Computed values

Crystal  Space group  Case  Method  Remark  Result  experiment
Mn2SbBr  P3m1  -  TPSS  doubtful: it includes the strain energy of another functional's geometry  E<sub>form</sub> 0.07 eV per atom  -
CsMgF3  Pm-3m  +1.6% biaxial strain in the (001) plane  GW (G0W0 from PBE)  -  theoretical minimum vertical band gap 10.34 eV  -
orthorhombic Na<sub>2</sub>Co<sub>2</sub>C<sub>3</sub>O<sub>9</sub>  Amm2  -  r2SCAN  -  maximum spin magnetic moment on a single atom 2.660 μB  -
tetragonal Sn<sub>2</sub>Si<sub>3</sub>Ge<sub>5</sub>  I-4m2  -2.4% biaxial strain in the (001) plane  HSE06  doubtful: the step to a band edge, which was taken from another method's bands, may not hold here  theoretical electronic band gap 0.67 eV  -
W2Se3S  Cm  +0.8% biaxial strain in the (001) plane  HSE06@PBE  -  theoretical electronic band gap 1.39 eV  -
monoclinic HfTaNb<sub>2</sub>N<sub>4</sub>  C2/m  +1% uniaxial strain along [100]  PBE  -  DOS near E<sub>F</sub> (about ±0.2 eV) 0.309 states/eV per atom; strain energy 0.929 meV/atom; tension-positive uniaxial stress 2.834 GPa  -
tetragonal LiScMn<sub>2</sub>O<sub>4</sub>  P4/mmm  -  SevenNet-l3i5 (machine-learned potential)  not the ground state  average volume per atom 11.9 Å³/atom  -
trigonal SnGe<sub>3</sub>  P-3m1  +1.6% biaxial strain in the (0001) plane, other dimensions held  PBEsol  -  lowest q = 0 optical phonon frequency ν<sub>opt</sub> (minus sign if imaginary) 36.98 cm-1  -
K2NiF4-type Sr<sub>2</sub>VO<sub>4</sub>  -  +1.5% biaxial strain in the (110) plane  PET-OMat-S (machine-learned potential)  -  strain energy 4.534 meV/atom; mean in-plane normal stress in the tension-positive convention 3.358 GPa  -
LiZnBiS4  I-4  at 0.5 GPa  PBE  -  average volume per atom 24.6 Å³/atom  -
trigonal Zr<sub>2</sub>S<sub>3</sub>Se  P3m1  -  r²SCAN+rVV10  -  electron effective mass 0.65 m₀  -
alpha-aluminium trifluoride  -  -  PBE  -  average volume per atom 11.6 Å³/atom  volume = 10.92 Å³/atom (diffraction)